DFT results

DFT-PBEsol gives As4In5P (I-4m2) (under uniaxial strain of +1.5% in the [110] direction) a volume of 28 Å³/atom.
PBE+D3(BJ) predicts that K6O2BrI (P4/mmm) has a volume of 29 Å³/atom.
rVV10 gives CdCl2-type Cl2Ni a lowest optical phonon at the zone centre (negative if imaginary) of 160.3 cm⁻¹.
MACE-MPA-0 (machine-learned potential) gives Al2LaLuO6 (P-3m1) a lowest optical phonon at the zone centre (negative if imaginary) of 84.62 cm⁻¹.
MACE-MPA-0 (machine-learned potential) predicts that In5Sn (R32) has a lowest optical phonon at the zone centre (negative if imaginary) of 18.55 cm⁻¹.
hybrid DFT (HSE06) predicts that Li6CoO4 (P42/nmc) has a calculated band gap of 4.0 eV.
HSEsol gives InGaAl2P4 (P-4m2) a calculated band gap of 2.2 eV.
DFT (LDA) gives Sc2Ge2Se2S3 (P3m1) (+1% biaxial strain in the (0001) plane) an energy relative to the unstrained cell of 1.699 meV/atom and a mean in-plane stress, positive in tension of 1.317 GPa.
DFT-PBE gives a sheet of MoSeTe a mean in-plane Young's modulus of the sheet of 96.73 N/m.
PET-MAD-S 1.6 (machine-learned potential) predicts that Ge5SiN8 (I-4) (remark: without LO-TO splitting) has a top optical phonon of 882 cm-1.
DFT (r2SCAN) gives Bi2SeTe (R-3m) (remark: doubtful) a mean Fermi velocity of 10.15 10⁵ m/s.
hybrid DFT (HSE06) gives In3N8Sc4Y (Pm) (+1.6% equibiaxial strain in (001)) a calculated smallest direct gap of 2.175 eV.
DFT-PBEsol predicts that BaLaBiCl8 (C2) (+2% uniaxial strain along [010]) (remark: doubtful) has a mean electron mass of 1.13 m_e.
SevenNet-l3i5 (machine-learned potential) gives Hf2O6Ti (C222) (remark: without LO-TO splitting) a top optical phonon of 960 cm-1.
PBE+D3(BJ) gives MgSnO2 (P4mm) a volume of 17 Å³/atom.
DFT (r2SCAN) predicts that Cd2Cl3Br (P-6m2) has a mean electron mass of 0.28 m_e.
DFT-PBEsol gives AlBiFe2O6 (R3) a hole mass (harmonic mean over directions) of 1.616 m_e and a largest spin moment on one atom of 3.642 μB.
rSCAN predicts that HfPtSe4 (P2/m) has a calculated band gap of 0.2 eV.
DFT (r2SCAN) predicts that AlC2Ta3 (P6_3/mmc) (+3.6% equibiaxial strain in (0001)) has a volume of 14 Å³/atom. In experiments on unstrained AlC2Ta3 (P63/mmc), the volume is 13.32 Å³/atom (293 K, diffraction).
rVV10 predicts that GeHfN2 (R-3m) has a calculated smallest direct gap of 1.161 eV.
DFT-PBEsol gives Fe2Ni5Pt (Pmm2) (under uniaxial strain of +2% in the [001] direction) a volume of 11 Å³/atom.
DFT (LDA) gives a sheet of GeS a mean distance to the nearest neighbour of 2.362 Å, a height between the outermost atoms of 2.404 Å, a lattice constant a of 3.713 Å, a lattice constant b of 3.959 Å and a mean distance from the Ge site to its 5 nearest neighbours of 2.651 Å.
DFT-PBEsol predicts that rhombohedral Sb (R-3m) (+2% uniaxial strain along [11-20], other dimensions held) (remark: doubtful: the average over energy may be far from the value at the Fermi level itself, and can even change the other way) has a density of states within about 0.2 eV of the Fermi level of 0.069 states/eV per atom.
SevenNet-0 (machine-learned potential) gives Si2CGe (R3m) a volume of 15 Å³/atom.
GLLB-SC predicts that hexagonal Na3Sb (+0.8% equibiaxial strain in (0001)) has a calculated band gap of 1.9 eV. In the lab, Na3Sb (hexagonal, P63/mmc) shows a band gap of 1.1 eV (n-type photocathode).
DFT (LDA) predicts that HLiO (P4/nmm) (+2% equibiaxial strain in (001)) has a calculated smallest direct gap of 4.143 eV.
DFT (r2SCAN) gives CsCl-type SiCo (Pm-3m) (remark: doubtful: the cell is unstable against strain in DFT) a bulk modulus of 217 GPa. Experiment gives SiCo (P213) a bulk modulus of 207 GPa.
PET-OMat-S (machine-learned potential) gives HMnSe2 (Cmcm) an energy of formation of -0.2 eV/atom.
DFT-PBEsol gives BiIn3O6 (R3) a mean electron mass of 0.86 m_e.
DFT (r2SCAN) gives As5GaSb4 (Cm) a density of 4.762 g/cm³, a mean distance to the nearest neighbour of 2.526 Å, a lattice constant a of 15.52 Å, a lattice constant b of 3.887 Å, a lattice constant c of 11.22 Å and a β of the conventional cell of 106.3 °.
PET-MAD-S 1.6 (machine-learned potential) predicts that AuGaSeTe (P3m1) has a volume of 28 Å³/atom.
DFT-PBE predicts that TaN (P-62m) (-0.75% biaxial strain in the (10-10) plane) has a density of states within about 0.2 eV of the Fermi level of 0.096 states/eV per atom, an energy relative to the unstrained cell of 2.666 meV/atom and a mean in-plane stress, positive in tension of -4.813 GPa.